At the rVV10 level, triclinic Br₂ClGa in P1 (remark: without LO-TO splitting) shows a highest phonon wavenumber at q = 0 (without LO–TO splitting) of 257 cm-1.
According to PBEsol, trigonal C₂Mo₃N₂Ti in P3̄m1 (remark: without LO-TO splitting) has a highest phonon wavenumber at q = 0 (without LO–TO splitting) of 718 cm-1.
According to PET-OMat-S (machine-learned potential), TiS in P63/mmc (+1.5% shear strain between [11-20] and [1-100]) (remark: without LO-TO splitting) has a highest phonon wavenumber at q = 0 (without LO–TO splitting) of 366 cm-1.
According to Stillinger-Weber (force field), trigonal CdS₃TeZn₃ in P3m1 (+0.75% [11̄00] uniaxial strain) (remark: without LO-TO splitting) has a highest phonon wavenumber at q = 0 (without LO–TO splitting) of 441 cm-1.
According to r²SCAN, InGa3NSb3 in P3m1 (remark: without LO-TO splitting) has a highest phonon wavenumber at q = 0 (without LO–TO splitting) of 585 cm-1.
According to PBEsol, Ti4BN3 in Pm-3m (remark: without LO-TO splitting) has a highest phonon wavenumber at q = 0 (without LO–TO splitting) of 672 cm-1.
According to PET-OMat-S (machine-learned potential), monoclinic CaP₃ in C2/m (remark: without LO-TO splitting) has a highest phonon wavenumber at q = 0 (without LO–TO splitting) of 435 cm-1.
At the PBEsol level, rhombohedral AsGa₃P₃Sb in R3m (remark: without LO-TO splitting) shows a highest phonon wavenumber at q = 0 (without LO–TO splitting) of 362 cm-1.
At the CHGNet 0.3.0 (machine-learned potential) level, B2 AlRu in Pm3̄m (-4.5% [111] uniaxial strain) (remark: without LO-TO splitting) shows a highest phonon wavenumber at q = 0 (without LO–TO splitting) of 240 cm-1.
According to LDA+SOC, tetragonal Li₂O₄PTl in I4̄2m (-1.5% strain along [100], no Poisson relaxation) (remark: without LO-TO splitting) has a highest phonon wavenumber at q = 0 (without LO–TO splitting) of 992 cm-1.
According to PBEsol, reidite (O₄SiZr) (remark: without LO-TO splitting) has a highest phonon wavenumber at q = 0 (without LO–TO splitting) of 869 cm-1. When O4SiZr (I41/a) is measured, the highest zone-centre phonon is 887 cm⁻¹ (298 K, Raman).
According to MACE-MPA-0 (machine-learned potential), tetragonal Al₅Y in P4/mmm (remark: without LO-TO splitting) has a highest phonon wavenumber at q = 0 (without LO–TO splitting) of 310 cm-1.
At the LDA level, tetragonal S₂Ti in P4₂/mnm (at p = 2 GPa) (remark: without LO-TO splitting) shows a highest phonon wavenumber at q = 0 (without LO–TO splitting) of 434 cm-1.
At the PBEsol level, orthorhombic AlAuCaZn in Cmc2₁ (remark: without LO-TO splitting) shows a highest phonon wavenumber at q = 0 (without LO–TO splitting) of 274 cm-1.
According to PBEsol, monoclinic CGe₃Si₂ in Cm (remark: without LO-TO splitting) has a highest phonon wavenumber at q = 0 (without LO–TO splitting) of 716 cm-1.
At the WC level, cubic ZnZr₃ in Pm3̄m (remark: without LO-TO splitting) shows a highest phonon wavenumber at q = 0 (without LO–TO splitting) of 203 cm-1.